DFT results

Q: What does r2SCAN meta-GGA give for SrSnP (P4/nmm)?
A: The modulus of rigidity is 25 GPa and the Young modulus is 64 GPa.

Q: What does DFT (PBE) give for Ta2Co (I4/mcm)?
A: The cell volume per atom is 15.6 Å³ per atom.
As measured, it has a volume of 15.49 Å³/atom (diffraction).

Task: estimate the r²SCAN+U result for the rubidium manganese oxide RbMnO2 (C2/c).
Answer: magnetic moment per atom 0.00 Bohr magnetons per atom

Q: What does r2SCAN meta-GGA give for intermetallic BaAuGa (P63/mmc)?
A: The cell volume per atom is 28.5 Å³ per atom.

Task: estimate the DFT (PBE) result for LiBe2BS4 (Pmn21).
Answer: ρ_calc 2.30 g/cm^3 and cohesive energy 4.36 eV per atom

Task: estimate the r2SCAN meta-GGA result for Na3VO4 (trisodium orthovanadate) (I-42m) (no spin).
Answer: cell volume per atom 13.7 Å³ per atom

Q: What does r2SCAN meta-GGA give for PdSe (P42/m)?
A: The magnetic moment per atom is 0.00 Bohr magnetons per atom.

Task: estimate the r²SCAN+rVV10 result for Na2Mg3C6Cl8 (P-3m1).
Answer: modulus of rigidity 25 GPa and Young modulus 63 GPa

Task: estimate the PBE+U result for Ba2 Co1 O7 Si2 (C2/c).
Answer: formation energy from the elements -2.97 eV per atom

Task: estimate the r2SCAN meta-GGA result for intermetallic MnNiBi (P4/nmm).
Answer: computed band gap 0.00 eV

Task: estimate the HSE06 hybrid DFT result for alpha-sodium aluminum hexafluoride.
Answer: computed band gap 9.36 eV

Q: What does r2SCAN meta-GGA give for the rhenium ruthenium boride Re2RuB2 (I4/mmm) (no spin)?
A: The formation energy from the elements is 0.35 eV per atom.